DFT results

perovskite KMgF3 was studied in HSE06@PBE, where its calculated minimum vertical band gap equals 9.761 eV.
ordered In0.5Ga0.5P0.5As0.5 (space group I212121, orthorhombic) was studied in WC, where its calculated minimum vertical band gap equals 0.181 eV.
theta-Al2O3 (+4.5% [010] uniaxial strain) was studied in PBE0@PBE, where its calculated minimum vertical band gap equals 6.915 eV. In experiments on unstrained Al2O3 (α, R-3c), the band gap is 8.8 eV (direct).
A 2D sheet of PbI2 was studied in HSEsol, where its calculated minimum vertical band gap equals 3.534 eV.
Within RPBE, Li2O (space group Pn-3m) is found to have a calculated minimum vertical band gap of 3.050 eV.
Within PBE, RbOH (space group P21/m, monoclinic) (+1.6% biaxial strain parallel to (001), zero out-of-plane strain) is found to have a calculated minimum vertical band gap of 2.982 eV.
Within HSE06@PBE, SnGe2Si2 (space group Cm) (+1.5% biaxial strain in the (001) plane, other dimensions held) is found to have a calculated minimum vertical band gap of 0.979 eV.
YSc2Al2N5 (space group R3m, rhombohedral) was studied in HSEsol, where its calculated minimum vertical band gap equals 2.355 eV.
Within HSE06@PBE, Cs3Sb2I9 (space group P-3m1, trigonal) is found to have a calculated minimum vertical band gap of 2.042 eV.
ordered Ge0.25Si0.75 (space group Cm, monoclinic) was studied in HSE06, where its calculated minimum vertical band gap equals 1.178 eV.
Within HSE06@PBE, Sn2PtS3Se3 (space group Cm) (+0.8% biaxial strain in the (001) plane) is found to have a calculated minimum vertical band gap of 1.804 eV.
Within HSE06@PBE, Na2S (space group P63/mmc, hexagonal) is found to have a calculated minimum vertical band gap of 2.646 eV.
Within HSEsol, a 2D sheet of CdF2 (uniaxial ε = +3.2% along the shortest lattice translation) is found to have a calculated minimum vertical band gap of 5.774 eV.
Within rev-vdW-DF2, GeSb2S2Te2 (space group R3m, rhombohedral) (keeping the SnSb2S2Te2 lattice) is found to have a calculated minimum vertical band gap of 0.174 eV.
Within AM05, Ca2BiNbO6 (space group Amm2, orthorhombic) (keeping the Sr2BiNbO6 lattice) is found to have a calculated minimum vertical band gap of 3.085 eV.
Within rVV10, WCrS4 (space group P-6m2, hexagonal) (remark: doubtful: the gap is so narrow that the bands may be crossed or inverted) is found to have a calculated minimum vertical band gap of 0.465 eV.
Within HSE06@PBE, Ca2SbH (space group P-6m2) (at 6 GPa) is found to have a calculated minimum vertical band gap of 2.505 eV.
Pb2SnTiO6 (space group P4mm) (-3% uniaxial strain along [100], other dimensions held) was studied in PBE, where its calculated minimum vertical band gap equals 2.295 eV.
SrAgSBr (space group P4/nmm) was studied in HSE06@PBE, where its calculated minimum vertical band gap equals 2.470 eV.
Within r²SCANh, In4AsN3 (space group P-43m, cubic) (+1.5% [111] uniaxial strain) (remark: doubtful: the k-mesh, or the interpolation on it, may be too coarse) is found to have a calculated minimum vertical band gap of 0.245 eV.
InAlSb2 (space group R3m) (-1% uniaxial strain along [0001]) was studied in GW (G0W0@PBE), where its calculated minimum vertical band gap equals 0.852 eV.
Within PBE0@PBE, TaNbO5 (space group C2/m, monoclinic) (+2% [010] uniaxial strain) is found to have a calculated minimum vertical band gap of 4.418 eV.
Ruddlesden-Popper Sr2HfO4 (space group I4/mmm) was studied in r2SCAN, where its calculated minimum vertical band gap equals 4.431 eV.
Within LDA, cubic ZrO2 (space group Fm-3m) is found to have a calculated minimum vertical band gap of 3.792 eV. When ZrO2 (monoclinic, P21/c) is measured, the smallest direct gap is 5.3 eV (electron energy loss spectroscopy).
Within HSE06, cubic SrTiO3 (space group Pm-3m, cubic) is found to have a calculated minimum vertical band gap of 3.548 eV. When SrTiO3 (Pm-3m) is measured, the smallest direct gap is 3.75 eV (cubic perovskite).
Within PBEsol, Ga5AlP6 (space group Cm, monoclinic) is found to have a calculated minimum vertical band gap of 1.643 eV.
Cs4Au6S5 (space group P31m, trigonal) was studied in HSE06@PBE, where its calculated minimum vertical band gap equals 3.155 eV.
Within r²SCAN+rVV10, Al3BSb4 (space group P-43m, cubic) (-3% [001] uniaxial strain) (remark: doubtful: the gap is so narrow that the bands may be crossed or inverted) is found to have a calculated minimum vertical band gap of 0.554 eV.
Within GW (G0W0@PBEsol), MgY2S4 (space group P-6m2, hexagonal) (keeping the MgY2Se4 lattice) is found to have a calculated minimum vertical band gap of 3.423 eV.
ordered GeS0.5Te0.5 (space group Cm, monoclinic) (+1.2% [100] uniaxial strain) was studied in rev-vdW-DF2, where its calculated minimum vertical band gap equals 0.823 eV.
1T-HfSe2 (shear strain of +3% between the [11-20] and [0001] directions) was studied in HSE06, where its calculated minimum vertical band gap equals 2.131 eV. Experimentally, unstrained HfSe2 (1T, P-3m1) has a smallest direct gap of 2.02 eV (reflectivity).
Within PBEsol, ordered Ba0.5Sr0.5TiO3 (space group P4/mmm, tetragonal) (+0.5% [001] uniaxial strain) is found to have a calculated minimum vertical band gap of 2.036 eV. In experiments on Ba0.5Sr0.5TiO3 (alloy, Pm-3m), the smallest direct gap is 3.96 eV (film, optical transmittance).